Calculated properties

β-diplatinum silicide, +3.6% uniaxial strain along [0001] by r²SCAN+rVV10 => density of states N(E) averaged over approximately E<sub>F</sub> ± 0.2 eV 0.204 states/eV per atom, E<sub>strain</sub> 7.090 meV atom⁻¹, uniaxial tensile stress (negative in compression) 4.351 GPa
Cu3Au-type NiPt<sub>3</sub> by DFT (r2SCAN) => magnetization M 0.00 μB per atom
AsGaInSb in P3m1 by DFT (PBEsol) => density of states N(E) averaged over approximately E<sub>F</sub> ± 0.2 eV 0.123 states/eV per atom
Ge<sub>4</sub>S<sub>3</sub>Sn<sub>4</sub>Te<sub>9</sub> in P1, -3% uniaxial strain along [100] by rVV10 => volume per atom 32.1 Å³/atom
Ni2InSb in Immm, at 6 GPa by DFT (PBE) => unit-cell parameter a 4.458 Å, unit-cell parameter b 4.458 Å, unit-cell parameter c 6.305 Å, ρ 9.381 g/cm^3, average nearest-neighbor distance 2.730 Å, minimum first-shell distance around Ni 2.730 Å
CsI (cesium iodide) in Pm-3m, on the lattice of CsBr by GW (G0W0 from PBE) => computed E<sub>g</sub> 5.68 eV [experimental value: unstrained CsI (Pm-3m): band gap 6.4 eV]
Ga<sub>3</sub>In<sub>2</sub>P<sub>5</sub> in R3m by DFT (PBEsol) => unit-cell parameter a 3.966 Å, unit-cell parameter c 48.83 Å, ρ 4.447 g/cm^3, average nearest-neighbor distance 2.399 Å
wurtzite silicon carbide, started as wurtzite by GFN1-xTB (tight binding) => volume per atom 11.3 Å³/atom [experimental value: volume 10.34 Å³/atom (diffraction)]
In2GaAlO6 in R3 by DFT (PBEsol) => computed direct band gap 2.266 eV
Se<sub>5</sub>Te<sub>4</sub> in P1, -1.5% biaxial strain in the (100) plane by mBJ => computed E<sub>g</sub> 0.31 eV
Cr<sub>4</sub>S<sub>3</sub>Se<sub>3</sub> in R3, +1.6% uniaxial strain along [0001] by SevenNet-l3i5 (machine-learned potential) => volume per atom 19.0 Å³/atom
CdInO<sub>4</sub>Sc in Imma, -1.5% uniaxial strain along [100] by MACE-MPA-0 (machine-learned potential) => E<sub>strain</sub> 1.384 meV atom⁻¹, uniaxial tensile stress (negative in compression) -2.137 GPa
L12 trinickel silicide, on the lattice of Ni3Ge by DFT-LDA => bulk elastic modulus 207 GPa
O<sub>10</sub>RuV<sub>2</sub>W in Pmn2<sub>1</sub> by PET-OMat-S (machine-learned potential) (remark: without LO-TO splitting) => maximum zone-center phonon frequency (no LO-TO splitting) 967 cm^-1
GeO<sub>7</sub>Sc<sub>2</sub>Si in Cm by DFT (PBEsol) => enthalpy of formation -2.92 eV per atom
Ni<sub>9</sub>PdPt<sub>2</sub> in Cmmm by PET-OMat-S (machine-learned potential) => G<sub>H</sub> 86.16 GPa, Hill Young's modulus E<sub>H</sub> 226.0 GPa
GeSiW in P3<sub>2</sub>12 by DFT (PBEsol) => computed E<sub>g</sub> 0.00 eV
Al<sub>2</sub>AsP in P-4m2 by DFT (PBEsol) => volume per atom 21.7 Å³/atom
KLaHf2O6 in Amm2, at 8 GPa by revPBE => computed direct band gap 3.746 eV
Au<sub>2</sub>Cu in P-3m1, +1.5% biaxial strain in the (0001) plane by DFT (PBE) (remark: doubtful) => lattice strain Δd/d<sub>0</sub> of the (0001) planes -1.592 %
KSbZn in P6<sub>3</sub>mc by PET-OMat-S (machine-learned potential) => enthalpy of formation -0.31 eV per atom
AuNiSe<sub>2</sub> in Amm2 by LAK => volume per atom 22.8 Å³/atom
LuScAl2O6 in Imm2 by SevenNet-l3i5 (machine-learned potential) => volume per atom 9.9 Å³/atom
Ge<sub>2</sub>SiSn in P3m1, +1% biaxial strain in the (0001) plane by DFT (PBE) => lowest ω<sub>opt</sub>(Γ) (< 0 if imaginary) 50.88 cm^-1